First-principles data

In experiments on unstrained CuInO2 (3-layer polytype, R-3m), the highest zone-centre phonon is 678 cm⁻¹ (powder, Raman). delafossite CuInO2 [R-3m] (-1.5% uniaxial strain along [1-100]) was studied in r²SCAN (remark: without LO-TO splitting), where its top optical phonon equals 672 cm-1.

NiSn$_{8}$ [P$\bar{6}$2m, no. 189] was studied in PET-OMat-S (machine-learned potential), where its elastic constant C44 equals 12.24 GPa, its Poisson's ratio (Hill average) equals 0.455, its longitudinal speed of sound in a polycrystal equals 2.553 km/s, its transverse speed of sound in a polycrystal equals 0.733 km/s and its elastic Debye temperature equals 84.00 K.